| crystal | symmetry | system | functional | computed Eg (LDA) [eV] | experimental value |
|---|---|---|---|---|---|
| FeBO3 | Pnma, orthorhombic | compare: structure | LDA | 0.00 | - |
| Rb2Sc2SnSe5 | P21/m | compare: mixture | LDA | 1.10 | - |
| KAgS | P6_3/mmc, hexagonal | compare: structure | LDA | 0.30 | - |
| cubic CaZrF6 | Fm-3m, cubic | compare: mixture | LDA | 7.10 | - |
| Sc4N2S3 | C2/m, monoclinic | compare: mixture | LDA | 1.15 | - |
| I-Cu2WS4 | - | compare: mixture | LDA | 1.33 | band gap = 2.1 eV (powder, diffuse reflectance) |
| NaVWO6 | P3, trigonal | compare: mixture | LDA | 2.99 | - |
| CuZr3S6 | R-3, rhombohedral | compare: mixture | LDA | 0.00 | - |
| Ba2BC2N2(CN) | Cm | compare: mixture | LDA | 1.41 | - |
| NaGaTi2O6 | Amm2, orthorhombic | compare: mixture | LDA | 2.81 | - |
| Be28Al3C14N3 | Imm2, orthorhombic | compare: mixture | LDA | 0.66 | - |
| SbBO3 | Pna2_1, orthorhombic | compare: mixture | LDA | 3.59 | - |